Computed values

formula & space group & functional & remark & energy of formation [eV per atom] & experiment \\
\hline
Ba6Al4(B6O13)(B6O14)(BO3)2 & P-1, triclinic & optB88-vdW & - & -2.98 & - \\
PtSe2 & P-3m1, trigonal & PBE & it relaxed far from the starting structure & -0.40 & - \\
Rb2CO3 & P2_1/c, monoclinic & MS2 & - & -1.76 & formation enthalpy = -1136 kJ/mol, or -1.9623 eV/atom (298 K) \\
cubic Laves phase LuAl2 & Fd-3m, cubic & LAK & - & -0.53 & - \\
MoOCl2 & C2/m, monoclinic & PBE0 & - & -1.35 & formation enthalpy = -126 kcal/mol (298 K) \\
Sr(NO3)2 & Pa-3, cubic & PBE+D3 & - & -1.17 & formation enthalpy = -1.127 eV/atom (298.15 K, National Bureau of Standards Technical Note 270 selected value) \\
SrBi2Nb2O9 & Cmc2_1, orthorhombic & r2SCANh & - & -2.49 & - \\
chalcocyanite (CuSO4) & - & vdW-DF-cx & - & -1.09 & formation enthalpy = -184.36 kcal/mol, or -1.3324 eV/atom (chalcocyanite) \\
monoclinic Li2ZrO3 & - & vdW-DF2 & - & -3.07 & formation enthalpy = -1760.2 kJ/mol (298.15 K) \\
CsPbI2Br & Pnma, orthorhombic & vdW-DF-cx & - & -1.12 & - \\
Cs4Ge(P2Se6)2 & Pca2_1, orthorhombic & HSEsol & - & -0.66 & - \\
alpha-InCl & - & r2SCANh & - & -0.98 & formation enthalpy = -186 kJ/mol (298 K) \\
Lu5In3 & P6_3/mcm, hexagonal & r2SCAN & - & -0.45 & - \\
Zn3P2S8 & P-4n2, tetragonal & r2SCAN+D3 & - & -0.58 & - \\
CsCl-type RhAl & - & BEEF-vdW, with its ensemble's spread & - & -1.08 & formation enthalpy = -212.7 kJ/mol (powder, direct synthesis calorimetry) \\
Rb3Nb2AsSe11 & Cc, monoclinic & PBE0 & - & -0.85 & - \\
B2 ScCu & - & rVV10 & - & -0.30 & - \\
Cd4As2Br3 & Pa-3, cubic & OFR2 & - & -0.55 & - \\
MnI2 & P-3m1 & revPBE+D3 & D3 may have made this false & -0.56 & formation enthalpy = -0.8568 eV/atom (298 K) \\
L21 Ru2MnGe & - & r2SCAN & - & -0.35 & - \\
Ba2V2Te2O11 & P2_1/m, monoclinic & vdW-DF-cx & - & -2.27 & - \\
Ni3P & I-4 & HSEsol & - & -0.55 & formation enthalpy = -52.4 kcal/mol (298 K) \\
Ba2InSbSe5 & Cmc2_1, orthorhombic & SCAN & - & -1.35 & - \\
LaCuOS & P4/nmm & optB86b-vdW & - & -2.18 & - \\